At the PBEsol level, chalcopyrite beryllium silicon nitride (+0.8% uniaxial strain along [001]) shows a lowest ω_opt(Γ) (< 0 if imaginary) of 431.4 cm⁻¹, an ε_∞ (isotropic average) of 4.620, an orientationally averaged refractive index in the long-wavelength limit of 2.149 and a linear birefringence (e-ray index minus o-ray index) of 0.013. At the r2SCAN level, ordered Ta₀.₅Nb₀.₅SbO₅ [Pm] shows an average nearest-neighbor distance at the 5-coordinate Sb site of 1.948 Å. At the PBE level, Ba4PbO5 [I4/mmm] shows a formation energy from the elements of -2.2 eV/atom. When Hg2Na3 (P42/mnm) is measured, the volume is 27.57 Å³/atom (193 K, diffraction). According to PET-OMAD-S (machine-learned potential), Hg₂Na₃ [P4/mbm] has a mean atomic volume of 28 Å^3/atom. At the PBE+rVV10L level, Ge2HfN4 [P21/m] shows a theoretical direct band gap of 1.602 eV. According to PBE, ordered Mg₀.₂₅Cd₀.₂₅Zn₀.₅O [Pm] (-0.8% biaxial strain in the (001) plane) has a mean atomic volume of 13 Å^3/atom. At the r2SCAN level, InSnTe2 [P4/mmm] (-1% biaxial strain in the (001) plane) shows a lowest ω_opt(Γ) (< 0 if imaginary) of 22.83 cm⁻¹. According to PBEsol, Co₄NbW [F4̄3m] has a density of electronic states g(E) within roughly 0.2 eV on either side of the Fermi level of 1.663 states/eV per atom, a spin polarisation in the vicinity of the Fermi level of -9.52 % and a maximum local spin moment of 0.255 μB. At the PBE0 level, Al2AsSb [R3m] (-1% uniaxial strain along [11-20]) shows a theoretical electronic band gap of 1.7 eV. At the PW91 level, 3R-calcium disilicide [R3̄m] (-2.4% biaxial strain in the (0001) plane) shows a density of electronic states g(E) within roughly 0.2 eV on either side of the Fermi level of 0.214 states/eV per atom and an average band velocity magnitude at E_F of 4.106 10⁵ m/s. According to PBE, KLaO₆Sn₂ [Amm2] (+2% biaxial strain in the (010) plane) has a mean atomic volume of 14 Å^3/atom. According to r2SCAN, Ir3Pd [Pm-3m] has a mean atomic volume of 14 Å^3/atom. According to PBE+D3(BJ), B₄C₄HgLi₃ [P2/m] (remark: doubtful: it includes the strain energy of another functional's geometry) has a formation energy from the elements of -0.1 eV/atom. At the PBE level, NbO₄W [Cmmm] shows a crystallographic density D_x of 8.144 g/cm^3, a mean nearest-neighbour distance of 2.006 Å, a lattice parameter a of 7.020 Å, a b of 7.086 Å, a unit-cell parameter c of 2.794 Å and an average nearest-neighbor distance at the 6-coordinate Nb site of 2.068 Å. According to r2SCAN, InN₆Sc₄Y [Cm] (-3% uniaxial strain along [010]) has a distance from nitrogen to the furthest atom in its first coordination sphere of 2.472 Å and an avg. transverse strain ε_T of 0.796 %. According to PBE+D3(BJ), B2NP [P-6m2] (at 1.5 GPa) has a mean atomic volume of 12 Å^3/atom. At the rigid-ion Morse (force field) level, double perovskite Ca₂O₆SiTi (+1.2% uniaxial strain along [001]) shows an energy difference ΔE with respect to the unstrained lattice of 0.718 meV/atom and a uniaxial tensile stress (negative in compression) of 1.834 GPa. Measurements on Au (Fm-3m) find a volume of 16.96 Å³/atom (diffraction). According to CHGNet 0.3.0 (machine-learned potential), Au [Fm-3m] has a mean atomic volume of 18 Å^3/atom. At the PBE+D3 level, cubic perovskite rubidium trifluorozincate (+2% biaxial strain in the (110) plane) shows a theoretical electronic band gap of 3.5 eV. Measurements on unstrained GaP (F-43m) find an electronic permittivity of 9.04 (300 K) and a refractive index of 3.2 (optical region). At the PBE level, GaP [P63mc] (on the lattice of GaAs) (remark: doubtful) shows an ε_∞ (isotropic average) of 12.69 and an orientationally averaged refractive index in the long-wavelength limit of 3.562. At the PBEsol level, C₃NTi₄ [Pm3̄m] (-1.5% uniaxial strain along [001]) shows a lowest ω_opt(Γ) (< 0 if imaginary) of 290.8 cm⁻¹. According to PW91, Mn₃O₁₂PbV₄ [Im3̄] has a net magnetization of 0.9 μB per atom. According to AM05, an ultrathin sheet of S₂Se₂SnV (-0.75% uniaxial strain in its plane, at right angles to a shortest lattice vector) has a WF of 5.5 eV. At the PBE+U level, an ultrathin sheet of CdCl₄Mn (-2% uniaxial strain in its plane, at right angles to a shortest lattice vector) shows a net magnetization of 0.8 μB per atom. According to PBE, Heusler AlTaRu2 [Fm-3m] has a ν (Hill average) of 0.268, a polycrystalline longitudinal sound velocity of 6.041 km/s, a polycrystalline transverse sound velocity of 3.401 km/s and a θ_D from the mean sound velocity of 459.2 K. At the PBEsol level, Ba₂GeTe₃ [P3̄m1] (on the lattice of Pb2GeTe3) shows a mean nearest-neighbour distance of 3.115 Å and an average nearest-neighbor distance at the 6-coordinate Ba site of 3.251 Å. According to LDA, Ga₂InO₆Y [R3] has an electron band mass of 0.28 m_e. At the HSE06@PBE level, Al₄BN₆Y [P3m1] (at 12 GPa) shows a theoretical direct band gap of 4.105 eV. According to PBE, ClCsI₂Sr [P4/mmm] has a crystallographic density D_x of 3.497 g/cm^3, a mean nearest-neighbour distance of 3.304 Å, a lattice parameter a of 6.548 Å, a unit-cell parameter c of 5.646 Å and an average nearest-neighbor distance at the 6-coordinate Sr site of 3.124 Å. At the PBE+U level, B₄GdIr₃ [P6₃/m] shows a formation energy from the elements of -0.5 eV/atom. At the PBE level, AlNi₆Si [P4/mmm] shows a net magnetization of 0.1 μB per atom. According to r2SCAN, O₆PbSr₂Ti [Amm2] (on the lattice of Ba2TiPbO6) has a mean nearest-neighbour distance of 2.083 Å and an average nearest-neighbor distance at the 11-coordinate Sr site of 2.936 Å.